Calculated properties

Compound & Symmetry & Case & Functional & Remark & Result & experiment \\
\hline
Mg$_2$SiGeO$_6$ & #146 & - & DFT (PBEsol) & - & bulk modulus 189 GPa & - \\
orthorhombic OsB$_2$ & #59 & pressure: 3 GPa & DFT (r2SCAN) & - & lattice constant a 2.866 Å; lattice constant b 4.671 Å; lattice constant c 4.064 Å; density 12.93 g/cm³; mean distance to the nearest neighbour 1.931 Å; shortest distance from B to its first shell of neighbours 1.816 Å & OsB2 (Pmmn): a = 2.872, b = 4.684, c = 4.096 Å (diffraction, on the paper's own axes); OsB2 (orthorhombic, Pmmn) at ambient pressure: density 12.83 g/cm³ (theoretical density) \\
delafossite AgAlO$_2$ & #166 & biaxial ε$_∥$ = +1.6%, (10$\bar{1}$0) plane & DFT (r2SCAN) & - & static dielectric constant 10 & - \\
SbRh$_3$ & #221 & biaxial ε$_∥$ = +1.2%, (001) plane & DFT (r2SCAN) & - & density of states within about 0.2 eV of the Fermi level 0.480 states/eV per atom; mean Fermi velocity 3.644 10⁵ m/s; energy relative to the unstrained cell 4.638 meV/atom; mean in-plane stress, positive in tension 4.007 GPa & - \\
TiRh$_2$ intermetallic & #65 & biaxial ε$_∥$ = +1%, (001) plane & PET-OMAD-S (machine-learned potential) & - & energy relative to the unstrained cell 2.505 meV/atom; mean in-plane stress, positive in tension 2.796 GPa & - \\
NiRu$_3$ intermetallic & #12 & - & DFT (r2SCAN) & - & density 11.66 g/cm³; mean distance to the nearest neighbour 2.606 Å; lattice constant a 8.734 Å; lattice constant b 2.644 Å; lattice constant c 4.530 Å; β of the conventional cell 99.82 ° & - \\
Be$_2$SnGeAs$_4$ & #82 & biaxial ε$_∥$ = +2%, (001) plane & hybrid DFT (HSE06) & - & strain normal to the (001) plane -1.488 % & - \\
NaIr3B & P6/mmm & - & PET-OMAD-S (machine-learned potential) & without LO-TO splitting & highest zone-center phonon frequency 674 cm⁻¹ & - \\
AgZn$_4$ intermetallic & #12 & - & PET-MAD-S 1.6 (machine-learned potential) & without LO-TO splitting & highest zone-center phonon frequency 177 cm⁻¹ & - \\
InTe & R3m & -1.5% biaxial strain in the (0001) plane & r2SCAN+D3(BJ) & - & lattice constant a 4.253 Å; lattice constant c 27.03 Å; density 5.704 g/cm³; mean distance to the nearest neighbour 2.805 Å; shortest distance from Te to its first shell of neighbours 2.832 Å; longest distance from Te to its first shell of neighbours 2.833 Å & unstrained InTe (I4/mcm): density 6.29 g/cm³ (298 K) \\
rutile VO$_2$ & - & pressure: 4.5 GPa & TASK & - & density of states within about 0.2 eV of the Fermi level 0.442 states/eV per atom; spin polarisation near the Fermi level 100 %; largest spin moment on one atom 1.217 μB & - \\
Sr$_4$SbTe$_2$Cl & #139 & biaxial ε$_∥$ = -2.4%, (100) plane & hybrid DFT (HSE06) & - & calculated smallest direct gap 1.581 eV & - \\
MgScPtRh & F-43m & - & hybrid DFT (HSE06) & doubtful: it includes the strain energy of another functional's geometry & formation energy -1.1 eV per atom & - \\
LaZnSi (lanthanum zinc silicide) & #129 & - & DFT (r2SCAN) & - & volume 23 Å³ per atom & - \\
Pt$_3$Ag intermetallic & #123 & - & r2SCAN+rVV10 & - & density of states within about 0.2 eV of the Fermi level 1.329 states/eV per atom; mean Fermi velocity 3.217 10⁵ m/s & - \\
Zr$_3$S$_5$Se & #8 & using the Sn$_3$S$_5$Se cell parameters & rVV10 & - & calculated band gap 0.8 eV & - \\